| Compound | Symmetry | Case | observed | Method | Remark | E$_{f}$ [eV per atom] |
|---|---|---|---|---|---|---|
| Ga2InAs2Sb | I-4m2 | - | - | LDA | doubtful: it includes the strain energy of another functional's geometry | -0.2 |
| Zn$_{3}$MgTe$_{4}$ | I$\bar{4}$2m | - | - | r2SCAN | doubtful: it includes the strain energy of another functional's geometry | -0.7 |
| xenotime-type LuAsO$_{4}$ | - | - | - | PBEsol | - | -2.4 |
| GaYN2 | P-4m2 | - | - | PET-OMAD-S (machine-learned potential) | - | -0.9 |
| ZrHfC$_{2}$ | R$\bar{3}$m | - | - | PBE | - | -1.0 |
| NbWCSi | Pmm2 | - | - | PBEsol | - | -0.1 |
| SnSi3 | P-4m2 | - | - | r2SCAN | - | 0.1 |
| WVC2 | P-4m2 | - | - | r2SCAN | - | 0.2 |
| CuIr | P$\bar{6}$m2 | - | - | RPBE | - | 0.1 |
| NbTaC$_{2}$ | P4/mmm | - | - | r2SCAN | - | -0.7 |
| VTaTiC$_{2}$ | R3m | - | - | PBE | - | -0.6 |
| GaScAl2N4 | R-3m | - | - | PBE | - | -1.0 |
| TiNi2Al | Fm-3m | - | - | SevenNet-0 (machine-learned potential) | - | -0.7 |
| hexagonal NbB$_{2}$ | - | - | formation enthalpy = -246.9 kJ/mol, or -0.853 eV/atom (hexagonal) | PET-MAD-S 1.6 (machine-learned potential) | - | -0.8 |
| B$_{4}$PN$_{3}$ | Cm | - | - | PBEsol | - | -0.7 |
| MgBa$_{3}$S$_{4}$ | Pm$\bar{3}$m | - | - | r2SCAN | doubtful: it includes the strain energy of another functional's geometry | -2.0 |
| fluorite-type SiO2 | Fm-3m | - | SiO2 (alpha, P3121): formation enthalpy = -910.94 kJ/mol (298 K) | MACE-MPA-0 (machine-learned potential) | - | -1.8 |
| LaIrSi3 | I4mm | - | - | LDA | - | -0.9 |
| Al$_{3}$CuPt | P3m1 | - | - | r2SCAN | - | -0.7 |
| NbZrC$_{2}$ | P$\bar{3}$m1 | - | - | r2SCAN | - | -0.4 |
| WMoCAl | P3m1 | - | - | PBEsol | - | -0.1 |
| ZrInN2 | P4/nmm | 2 + 2 superlattice | - | LDA | - | -1.2 |
| RhPtCuAl3 | P4mm | - | - | PBE | - | -0.7 |
| TiHfN$_{2}$ | R3m | - | - | rVV10 | - | -1.5 |
| AlNiRuTi | P4mm | - | - | PBE | doubtful: it includes the strain energy of another functional's geometry | -0.7 |
| Cu$_{2}$BeS$_{2}$ | I4/mmm | - | - | PBEsol | - | 0.2 |
| NaAs$_{3}$ | R$\bar{3}$m | - | - | r2SCAN | - | 0.2 |
| TaAl | Pm-3m | - | TaAl (phase not stated): formation enthalpy = -19.2 kcal/mol (298 K) | PBEsol | - | 0.1 |
| Al$_{3}$Pt$_{2}$ | P$\bar{3}$m1 | - | formation enthalpy = -475 kJ/mol (quoted from the de Boer and Pretorius compilations) | PET-OMAD-S (machine-learned potential) | - | -1.0 |
| WMoGe | P3m1 | - | - | PBEsol | - | 0.3 |
| Li2SiO3 | Cmc21 | - | formation enthalpy = -390 kcal/mol (298 K, crystalline, from the elements) | PBEsol | - | -2.6 |
| Al$_{3}$Cu$_{2}$Ir | P4/mmm | - | - | LDA | - | -0.4 |